First-principles data

Crystal  Space group  Case  Method  Remark  Result  experimental value
La2ZrS5  Pnma  -  r2SCAN+rVV10  -  volume 21.9 Å³ per atom  volume 21.71 Å³/atom (100 K, diffraction)
Ba3Ti2O7  Fmm2  -  r2SCAN meta-GGA  -  static dielectric constant 36.4  -
Zr3AlC  Cmcm  -  r2SCAN with the coupling to phonons  -  Sommerfeld coefficient γ in r2SCAN, with any correction for spin-orbit coupling 10.62 mJ/(mol K²)  -
Sc3TiN4  Pm-3m  -  r2SCAN meta-GGA  -  shear modulus 183 GPa; Young's modulus 435 GPa  -
TiTa2O7  C2/m  -  r2SCAN+U  -  density 6.47 g/cm³; energy above competing phases 36 meV/atom  -
ZnAl2Te4 (zinc aluminum telluride)  Pc  (10-1) face  r2SCAN meta-GGA  -  surface energy 0.38 J/m²  -
Ta2CuZn3  P6_3/mmc  -  r2SCAN meta-GGA  the magnetic order is undecided  largest atomic moment 0.16 μB; magnetisation 0.07 T; size of the spin polarisation at Fermi level 43 %; lead of parallel spins over the best other order 2 meV per magnetic atom  -
Cs4AuCl3  Im-3m  -  r2SCAN meta-GGA  -  calculated band gap 3.41 eV  -
TiV2O7  Cc  -  r2SCAN+U+rVV10  without LO-TO splitting  highest zone-center phonon 1056 cm⁻¹  -
TbB3O6 (terbium metaborate)  Pbcn  -  r2SCAN meta-GGA  -  volume 9.8 Å³ per atom  TbB3O6 (C2/c): volume 9.72 Å³/atom (293 K, diffraction)
LiMgScWN4  Pc  -  r2SCAN meta-GGA  -  formation energy -1.20 eV per atom  -
Ba3Ta6Si4O26  P-62m  temperature: 300  Boltzmann equation in r2SCAN  -  mean lattice thermal conductivity at 300 K by the Boltzmann equation in r2SCAN 3.52 W/(m K); mean width of the phonons, as a share of their frequency, in r2SCAN at 300 K 2.2 %; share of the lattice thermal conductivity that is tunnelling between modes in r2SCAN at 300 K 15 %  -